- KZrO3 (C2/m): MACE-MPA-0 (machine-learned potential) V/N 15 Å^3/atom
- AsPO2F6 (P-1, no. 2), at a pressure of 4 GPa: r2SCAN+D3(BJ) V/N 11 Å^3/atom
- AuRhTe2 (R-3m, no. 166): MACE-MPA-0 (machine-learned potential) V/N 27 Å^3/atom
- K2BeGeTe4 (I-4, no. 82): PET-OMat-S (machine-learned potential) V/N 35 Å^3/atom
- La2Rh3Ge (R-3m, no. 166): vdW-DF3-opt2 V/N 19 Å^3/atom
- HgIn4As4O (R3m): DFT (PBEsol) V/N 26 Å^3/atom
- Co2ZnPb (Immm, no. 71): DFT (PBEsol) V/N 14 Å^3/atom
- ordered BaSb1.5As0.5Bi (P1, no. 1): DFT (PBEsol) V/N 34 Å^3/atom
- Hg3SeTe2 (I-4m2, no. 119), -1.5% uniaxial deformation along [100]: Stillinger-Weber (force field) V/N 32 Å^3/atom
- CdO (Fm-3m), +1.6% biaxial strain in the (001) plane: HSE06 hybrid DFT V/N 13 Å^3/atom [expt.: unstrained CdO (Fm-3m): volume 12.95 Å³/atom (diffraction)]
- ScBi2SbSe2Te4 (Pm, no. 6): rVV10 V/N 32 Å^3/atom
- Sc2SbS (C2/m, no. 12): HSE06 hybrid DFT V/N 21 Å^3/atom
- NiNb2O6 (C2/m, no. 12): DFT (PBEsol) V/N 12 Å^3/atom [expt.: NiNb2O6 (Pbcn): volume 11.09 Å³/atom (diffraction)]
- Mn3Pt (Pm-3m, no. 221): DFT (PBEsol) V/N 12 Å^3/atom
- In3AlPAs3 (Pmm2): DFT-LDA V/N 25 Å^3/atom
- Na2Bi2O2SSe (P4mm, no. 99), -0.75% uniaxial deformation along [001]: r2SCAN meta-GGA V/N 19 Å^3/atom